{"compound": "WMo2Mn", "space_group": "Imm2", "method": "MACE-MPA-0 (machine-learned potential)", "mean atomic volume [Å^3/atom]": 14.9}
{"compound": "Ag2GeS3", "space_group": "Cc", "system": "+1% equibiaxial strain in (010)", "experiment": "unstrained Ag2GeS3 (Cmc21): volume 22.06 Å³/atom (diffraction)", "method": "r2SCAN", "mean atomic volume [Å^3/atom]": 22.5}
{"compound": "Na3Mg2BiO6", "space_group": "C2/m", "method": "HSE06", "mean atomic volume [Å^3/atom]": 11.5}
{"compound": "CsH2I", "space_group": "Pmmn", "system": "+1.6% equibiaxial strain in (001)", "method": "PET-OMAD-S (machine-learned potential)", "mean atomic volume [Å^3/atom]": 30.0}
{"compound": "FeAl", "space_group": "Pm-3m", "experiment": "volume 12.32 Å³/atom (diffraction)", "method": "r2SCAN", "mean atomic volume [Å^3/atom]": 11.6}
{"compound": "AlB3P2As2", "space_group": "P3m1", "system": "+1% equibiaxial strain in (0001)", "method": "LDA", "mean atomic volume [Å^3/atom]": 14.3}
{"compound": "BeHgS2", "space_group": "Pmc21", "method": "r2SCAN", "mean atomic volume [Å^3/atom]": 19.4}
{"compound": "Ta3InC", "space_group": "Cmcm", "method": "PET-OMAD-S (machine-learned potential)", "mean atomic volume [Å^3/atom]": 15.7}
{"compound": "Fe8B3C", "space_group": "P422", "method": "HISS", "remark": "doubtful", "mean atomic volume [Å^3/atom]": 9.5}
{"compound": "chalcopyrite copper indium sulfide", "space_group": "I-42d", "system": "-2% equibiaxial strain in (100)", "experiment": "unstrained CuInS2 (I-42d): volume 21.22 Å³/atom (diffraction)", "method": "HSE06", "mean atomic volume [Å^3/atom]": 21.2}
{"compound": "Sn2InN", "space_group": "R3m", "method": "MS-B86bl", "mean atomic volume [Å^3/atom]": 20.8}
{"compound": "Hg4LaCd", "space_group": "P4/mmm", "method": "PBEsol", "mean atomic volume [Å^3/atom]": 23.9}